Compound, Space group, System, Method, Remark, Calculated smallest direct gap [eV], experiment
ordered Sn0.8Si0.2Se2, P-3m1, -, HSE06 hybrid DFT, -, 1.365, -
ordered Ge1.5Si1.5N4, Imm2, +3% isotropic strain within the (001) plane, DFT-LDA, -, 1.700, -
Ca3SiS, P3m1, -, HSE06 hybrid DFT, -, 1.472, -
ordered Ta0.5Nb0.5VO5, Pm, +1.2% isotropic strain within the (100) plane, HSE06 hybrid DFT, -, 3.228, -
w-BN, -, uniaxial strain ∥ [11-20]: -2%, DFT (PBEsol), -, 8.088, "BN (hexagonal (layered), P63/mmc): smallest direct gap 6.42 eV (film, 300 K, photocurrent excitation spectroscopy)"
GaAlO3, R-3, -, HSE06@PBE, -, 5.956, "GaAlO3 (alloy, R-3c): band gap 6.45 eV (film, XPS energy-loss onset)"
InAlS3, P63/mmc, -, HSE06@PBE, -, 2.213, -
InGaAlSb3, Imm2, +1% isotropic strain within the (100) plane, DFT (PBEsol), doubtful: the gap is so narrow that the bands may be crossed or inverted, 0.048, -
ordered Hf0.75Zr0.25O2, Pmm2, -, r²SCAN+rVV10, -, 5.079, -
CdZn2S3, P3m1, -, HSE06@PBE, -, 2.559, -
SnO, Pmn21, uniaxial strain ∥ [001]: -1%, rSCAN, -, 2.203, unstrained SnO (P4/nmm): smallest direct gap 2.5 eV
LiHS, Ama2, -, GW (G0W0 from PBE), -, 5.772, -
K5LiS3, P-62m, -, B3LYP, -, 2.969, -
alpha-CdSO4, -, +3% isotropic strain within the (001) plane, WC, -, 2.808, -
GeSi2, Cm, "ε = +2% along [100], all other strain components zero", HSE06@PBE, "doubtful: the step to a band edge, which was taken from another method's bands, may not hold here", 0.984, -
ordered Ga0.75Al0.25P0.5Sb0.5, Amm2, using the Ga3AlP2As2 cell parameters, PBEsol+D3, -, 0.388, -
cubic RbZnF3, -, +2.25% [110]/[001] shear strain, GW (G0W0 from PBE), -, 8.315, -
GeF2, P212121, -, HSE06@PBE, -, 5.496, -
argutite (GeO2), -, +6.75% [100]/[001] shear strain, HSE06@PBE, -, 2.939, "unstrained GeO2 (rutile, P42/mnm): band gap 4.68 eV"
zinc-blende CdTe, F-43m, -2.4% uniaxial strain along [111], HSE06 hybrid DFT, -, 1.221, unstrained CdTe (F-43m): band gap 1.45 eV (bulk)
AgCuS, Cmcm, -, PBEsol+D3(BJ), doubtful: it relaxed to a cell whose proportions differ from the given one's by over 8%, 0.619, "AgCuS (room-temperature orthorhombic (beta), Cmc21): band gap 0.9 eV (optical diffuse reflectance)"
demicheleite-(Cl) (BiSCl), Pnma, +3% isotropic strain within the (001) plane, PBE0@PBE, -, 3.089, "unstrained BiSCl (SbSI type, Pnma): band gap 1.89 eV"
SnSiO4, P21, -, DFT (PBE), -, 2.555, -
MgSiAs2, Pna21, using the MgSiP2 cell parameters, HSE03, -, 2.017, unstrained MgSiAs2 (I-42d): optical gap 1.83 eV (at an unstated temperature)
Se, P3121, "+2.4% biaxial strain parallel to (0001), zero out-of-plane strain", DFT (PBE), -, 0.628, unstrained Se (P3221): smallest direct gap 1.95 eV (at an unstated temperature)
brookite TiO2, Pbca, -, r2SCAN meta-GGA, -, 2.680, band gap 3.0 eV (brookite)
beta-NaS, P63/mmc, -3% isotropic strain within the (11-20) plane, GW (G0W0 from PBEsol), -, 2.858, -
ordered Ge0.5Si0.5C, P-6m2, -, rev-vdW-DF2, -, 1.607, -
CdHgSe2, P-4m2, -1% biaxial strain in the (001) plane, HSE06 hybrid DFT, -, 0.552, -
CaZnSeTe, P3m1, -, GLLB-SC, -, 2.510, -
GaSe, -, "freestanding sheet, biaxial strain ε∥ = +1.5%", r2SCAN meta-GGA, -, 2.192, -
Ga2AlAs3, P63mc, -, DFT (PBE), -, 0.513, -